First-principles data

CaMn2As2 (space group P-3m1, No. 164) | HSE06 | calculated band gap: 0.99 eV
LiTiPd (space group P4/nmm) | BEEF-vdW | calculated band gap: 0.00 eV
CaZrO3 (space group R3c, No. 161) | G0W0 with spin-orbit coupling | calculated band gap: 6.70 eV
Al17O21N3 (space group P1, No. 1) | HSE06 | calculated band gap: 5.87 eV
K2(HCO3)F·H2O (space group P2_1/m, No. 11) | HSE06 | calculated band gap: 6.95 eV
YMgScO4 (space group Pnma, No. 62) | r2SCAN | calculated band gap: 3.74 eV
La2Bi4O8Te (space group P4/mmm, No. 123) | HSE06 with spin-orbit coupling | calculated band gap: 0.25 eV
GeV16S24 (space group P-1, No. 2) | HSE06 | calculated band gap: 0.56 eV
Yb2Ta4C5 (space group P-3m1, No. 164) | r2SCAN | calculated band gap: 0.00 eV
Y2Zn4ThO4S5 (space group P-4m2, No. 115) | r2SCAN | calculated band gap: 2.87 eV
Pb2ScZr4N4 (space group P-3m1), no spin | r2SCAN | calculated band gap: 0.00 eV
NaTlIn2Se4 (space group R-3m, No. 166) | HSE06 | calculated band gap: 1.08 eV
La3AgSnS7 (space group P63) | HSE06 | calculated band gap: 2.95 eV
SrAl2O4 (space group C2) | r2SCAN | calculated band gap: 4.88 eV [observed: SrAl2O4 (P21): band gap 6.5 eV]
Li7BiTe2 (space group I4/mmm, No. 139) | HSE06 | calculated band gap: 1.40 eV
Sr8B7O2N11S4 (space group C2) | HSE06 | calculated band gap: 1.68 eV